[HSE06] trigonal Rb2NaIrBr6 (space group P-3m1), (11-20) surface, 11.0 Å thick layer: theoretical smallest direct gap = 2.991 eV
[HISS] tetragonal Fr2PtH2 (space group I4/mmm): theoretical smallest direct gap = 2.233 eV
[HSE06+D3] monoclinic InGa5Te3Se3 (space group Cm): theoretical smallest direct gap = 1.783 eV
[HSE06] tetragonal Cs2OsO2Cl4 (space group I4/mmm), (100) surface, 10.8 Å thick layer: theoretical smallest direct gap = 3.038 eV
[r²SCAN] rhombohedral YScCSe (space group R3m): theoretical smallest direct gap = 0.808 eV
[LDA] orthorhombic Ba2SeTe (space group Pmmn), (010) surface, 13.5 Å thick layer: theoretical smallest direct gap = 1.993 eV
[HISS+SOC] monoclinic Mo2STe3 (space group C2/m), sheet, 4L: theoretical smallest direct gap = 1.308 eV
[LDA] monoclinic Rb2TiBr4I2 (space group C2/m), (001) surface, 12.4 Å thick layer: theoretical smallest direct gap = 1.211 eV
[PBEsol] hexagonal CdO (space group P63/mmc), (0001) surface, 4.7 Å thick layer: theoretical smallest direct gap = 0.619 eV; vs experiment: CdO (Fm-3m): smallest direct gap = 2.29 eV (polycrystal, optical, degenerate n-type, annealed at 1000 C, Burstein-shifted, photocurrent spectroscopy)
[vdW-DF-cx] orthorhombic MgCdSSe (space group Pmc21): theoretical smallest direct gap = 1.757 eV
[HSE06] rhombohedral MgLa2HfO6 (space group R-3), (11-20) surface, 5.7 Å thick layer: theoretical smallest direct gap = 5.001 eV
[HSE12] tetragonal ZnBr2 (space group I-42d), (110) surface, 6.1 Å thick layer: theoretical smallest direct gap = 5.050 eV
[HSE06] orthorhombic CdZnS2 (space group Pna21): theoretical smallest direct gap = 2.657 eV
[HSE06] trigonal SrSn2Te3 (space group P-3m1), (11-20) surface, 11.3 Å thick layer: theoretical smallest direct gap = 0.830 eV
[SCAN] Cs2SiH6 (space group Fm-3m), (110) surface, 11.8 Å film: theoretical smallest direct gap = 2.772 eV
[HISS] Bi2Te2Se (space group P21/m): theoretical smallest direct gap = 1.037 eV; vs experiment: Bi2Te2Se (R-3m): band gap = 0.3 eV
[AM05] BaCuPS4 (space group I-4), (100) surface, 6.8 Å film: theoretical smallest direct gap = 2.640 eV
[PBE0@PBE] anti-CdCl2-type Cs2O (space group R-3m), (11-20) surface, 10.3 Å film: theoretical smallest direct gap = 2.825 eV; vs experiment: bulk Cs2O (R-3m): smallest direct gap = 2.2 eV (powder, 4.2 K, optical absorption)
[HSE06+D3(BJ)] triclinic AgSeO3 (space group P-1): theoretical smallest direct gap = 0.932 eV
[HSE06] Cs2GeCl5Br (space group I4mm), (100) surface, 7.3 Å film: theoretical smallest direct gap = 3.519 eV
[HSE06] fluorite-type RaF2, (111) surface, 11.0 Å thick layer: theoretical smallest direct gap = 7.453 eV
[LDA] tetragonal SrAuAs (space group I41md), (110) surface, 4.6 Å thick layer (remark: doubtful: the gap is so narrow that the bands may be crossed or inverted): theoretical smallest direct gap = 0.181 eV
[rVV10] monoclinic SiTe2 (space group P21/c), sheet, layer number N = 1: theoretical smallest direct gap = 1.225 eV
[HISS+SOC] monazite-type PbSeO4: theoretical smallest direct gap = 5.566 eV; vs experiment: band gap = 4.3 eV (powder, diffuse reflectance)
[HSE06] tetragonal Cs4KAu5 (space group P4/mmm): theoretical smallest direct gap = 1.448 eV, hole mass (harmonic mean over directions) = 0.159 m_e
[r²SCAN] tetragonal InGa4As2Sb3 (space group I-4m2), (100) surface, 6.4 Å thick layer (remark: doubtful: the gap is so narrow that the bands may be crossed or inverted): theoretical smallest direct gap = 0.298 eV
[HSE06] rhombohedral B4P2AsSb (space group R3m), (11-20) surface, 8.4 Å thick layer: theoretical smallest direct gap = 1.212 eV
[HSE06] orthorhombic GaAlNAs (space group Pmn21), (100) surface, 3.5 Å thick layer: theoretical smallest direct gap = 3.026 eV
[evGW0@PBEsol] ullmannite-type IrSbSe: theoretical smallest direct gap = 1.906 eV
[HISS] orthorhombic MoSeTe (space group Imm2), sheet, 2L: theoretical smallest direct gap = 1.576 eV
[HISS] rhombohedral CdZn3S4 (space group R3m): theoretical smallest direct gap = 3.188 eV; vs experiment: Cd0.25Zn0.75S (alloy, P63mc): band gap = 3.2 eV (film, optical absorption)
[HISS] monoclinic Pb4O2SBr2 (space group C2/m), (010) surface, 6.1 Å thick layer: theoretical smallest direct gap = 2.467 eV